DFT results

Cr2Hf2C3 (P-1), substitutional Co on the Cr site (Co(Cr)), 1 in 10; DFT-r2SCAN; DOS near E_F (about ±0.4 eV): 0.532 states/eV per atom
InGa3Al2N6 (P3m1), neutral N vacancy (site 4 of 6), 36-atom cell, from the pure elements; revTPSS (remark: doubtful: it includes the strain energy of another functional's geometry); formation energy: 3.69 eV
Gd2Ti2O7 (Fd-3m), substitutional Lu on the Gd site (Lu(Gd)), 1 in 8; TASK; total magnetic moment per cell: 49 Bohr magnetons; highest spin moment of any atom: 6.745 Bohr magnetons
NiZnAs (F-43m), substitutional Mg on the Zn site (Mg(Zn)), 1 in 8; DFT-r2SCAN; DOS near E_F (about ±0.4 eV): 0.433 states/eV per atom
Ga5BAs6 (P1); DFT-HSE06; calculated largest gap near E_F: 0.924 eV; calculated energy gap between occupied and unoccupied states: 0.924 eV
IrCuIn4 (Fmmm), neutral vacant Ir site (Va(Ir)), 24-atom cell, from the pure elements; DFT-HSE06 (remark: doubtful: it includes the strain energy of another functional's geometry); formation energy: 1.27 eV
Mo2RuCu (P4mm), (110) face, 9.0 Å film; DFT (LDA) (remark: doubtful: it includes the strain energy of another functional's geometry); E_surf: 2.36 J m⁻²
Ta2W3C5 (P-6m2); DFT-HSE06; DOS near E_F (about ±0.4 eV): 0.326 states/eV per atom
Np (P4/nmm); DFT-PBEsol; V/N: 17.7 A^3/atom; vs expt.: Np (Pnma): volume = 19.22 Å³/atom (diffraction)
tetragonal FeSi2, (110) face, 9.5 Å film; DFT-r2SCAN; E_surf: 1.88 J m⁻²
Ag7Zn2Ga2 (Imm2), (010) face, 17.6 Å film; DFT-PBEsol; electron work function: 4.36 eV
Sm2CN2O2 (P-3m1), (11-20) face, 9.5 Å film; DFT-PBEsol (remark: doubtful); E_surf: 0.85 J m⁻²